GaAl4N3O3 (Pmm2, orthorhombic) by DFT (PBEsol) -> mean electronic relative permittivity 3.784, long-wavelength refractive index (mean over directions) 1.945
SrCu3Zn2 (P6/mmm) by HSE06 hybrid DFT -> calculated band gap 0.00 eV
MgCa2Te3 (P-3m1, trigonal) by GLLB-SC -> mean electron mass 0.38 electron masses
Al10AgCu (C2/m, monoclinic) by r²SCAN+rVV10 -> volume 15.5 Å³ per atom
CuIr2Pt (P4/mmm, tetragonal) by DFT (PBEsol) (remark: without LO-TO splitting) -> top optical phonon 242 cm⁻¹
Co3RuY2 (R-3m, rhombohedral) by MACE-MPA-0 (machine-learned potential) -> bulk modulus 112 GPa
Hf2SiB6 (P6/mmm, hexagonal) by HSE06 hybrid DFT -> bulk modulus 199 GPa
Bi2TmO4Br (P4/mmm, tetragonal), -0.75% (001) biaxial strain by PBEsol+U (remark: doubtful: the run may have ended in a false, metastable or unconverged electronic or spin state) -> calculated band gap 0.00 eV
Au4Cu2Ga (I4/mmm) by PET-OMat-S (machine-learned potential) (remark: doubtful: it relaxed to a cell whose proportions differ from the given one's by over 8%) -> volume 17.0 Å³ per atom
Mg2BaSeS2 (Immm, orthorhombic), uniaxial [001] strain of -1.5% by DFT (PBEsol) -> energy relative to the unstrained cell 1.473 meV/atom, uniaxial stress, positive in tension -1.345 GPa
Au2Pt3 (P-3m1, trigonal), +3% (11-20) biaxial strain by r2SCAN meta-GGA -> density of states within about 0.2 eV of the Fermi level 0.839 states/eV per atom, energy relative to the unstrained cell 25.19 meV/atom, mean in-plane stress, positive in tension 8.509 GPa
ZrTi4MoN6 (P3m1) by optPBE-vdW -> calculated band gap 0.00 eV
SnPb2ZnTe4 (P2/m, monoclinic) by DFT (PBEsol) -> volume 30.0 Å³ per atom
RuMo (P2_1/m, monoclinic) by r2SCAN meta-GGA -> density of states within about 0.2 eV of the Fermi level 1.008 states/eV per atom, Drude plasma energy (mean over directions) 7.438 eV, resistivity times mean free path, ρλ (mean over directions) 5.472 10⁻¹⁶ Ω m²
Al3GaIn4Sb8 (P-4m2, tetragonal) by HSE06 hybrid DFT -> calculated band gap 0.94 eV
rock-salt ZrN (Fm-3m), +0.8% biaxial strain in the (110) plane by r2SCAN meta-GGA -> density 7.173 g/cm³, mean distance to the nearest neighbour 2.296 Å, shortest distance from N to its first shell of neighbours 2.296 Å, longest distance from N to its first shell of neighbours 2.311 Å, strain normal to the (110) plane -0.584 % [expt.: unstrained ZrN (B1, Fm-3m): density 7.3 g/cm³ (X-ray)]
CuBiO4 (Cmmm, orthorhombic), +1% (001) biaxial strain by MGGAC -> density of states within about 0.2 eV of the Fermi level 0.393 states/eV per atom
GaAl2InP4 (Pmm2, orthorhombic) by DFT (PBEsol) -> static permittivity 11.9
AgNaF6 (R-3, rhombohedral), uniaxial [1-100] strain of -1% by evGW@r²SCAN -> calculated band gap 6.76 eV
Ag2RuZr (P4/mmm, tetragonal) by r2SCAN meta-GGA -> energy of formation -0.12 eV per atom
Mn2FeZn (P4/mmm) by DFT (PBEsol) -> energy of formation 0.15 eV per atom
SrLaAu2P2 (P-3m1) by DFT (PBEsol) -> volume 22.1 Å³ per atom
ordered MgSe0.4Te0.6 (R3m, rhombohedral) by DFT-LDA -> mean electron mass 0.20 electron masses
β-AuSe (C2/m, monoclinic) by rVV10 -> volume 24.3 Å³ per atom [expt.: volume 23.02 Å³/atom (diffraction)]